Calculated properties

formula	symmetry	case	theory	computed band gap [eV]	experimental value
ordered Cd0.25Zn0.75S	P3m1	-0.75% isotropic strain within the (10-10) plane	HSE06@PBE	2.5	Cd0.25Zn0.75S (alloy, P63mc): band gap 3.2 eV (film, optical absorption)